Simulation summary

Calculations on rhombohedral Y₂Sc₂AlN₅ (space group R-3m, no. 166) with HSE06 yield an a-axis lattice constant of 3.242 Å, a unit cell dimension c of 39.38 Å, a D_calc of 5.070 g/cm^3 and an average distance from each atom to its closest neighbor of 2.259 Å.
With HSE06, we obtain for triclinic ordered WOI₂.₅Br₁.₅ (space group P1, no. 1) (remark: doubtful: it includes the strain energy of another functional's geometry) an E_mix (ref. WOBr₄ and WOI₄, both I4) of 4.181 meV atom⁻¹.
Calculations on cubic ZrV₄W (space group F-43m, no. 216) (with the lattice vectors of TiV₄W) with optB88-vdW yield a DOS within ~0.2 eV of EF of 1.353 states/eV per atom.
With GGA-PBEsol, we obtain for monoclinic AgSi (space group P2₁/m, no. 11) a DOS within ~0.2 eV of EF of 0.276 states/eV per atom, an average vF of 8.558 10⁵ m/s, a Drude ħω_p (rms average over x, y and z) of 6.059 eV and a (ρλ)_avg over directions of 12.98 10⁻¹⁶ Ω m².
Calculations on tetragonal ordered Mg₀.₅Zn₀.₅PbSe₂ (space group P-42m, no. 111) with HSEsol yield a me* of 0.29 m_e.
With GGA-PBEsol, we obtain for tetragonal ordered CeMnSi₀.₂₅Ge₀.₇₅ (space group I4mm, no. 107) (15 GPa) (remark: doubtful: two programs disagree under PBEsol) a DOS within ~0.4 eV of EF of 1.681 states/eV per atom.
With r²SCAN+D4, we obtain for α-calcium fluoride (+2% uniaxial deformation along [110], cell otherwise fixed) (remark: without LO-TO splitting) a top zone-centre optical mode of 327 cm-1. In experiments on unstrained CaF2 (fluorite, Fm-3m), the highest zone-centre phonon is 323 cm⁻¹ (single crystal, 300 K, Raman spectroscopy).
Calculations on tetragonal tin dioxide (SnO₂) (space group I-4, no. 82) with HSE06 yield an enthalpy of formation of -1.30 eV/atom. As measured, SnO2 (rutile, P42/mnm) has a formation enthalpy of -138.8 kcal/mol, or -2.006 eV/atom.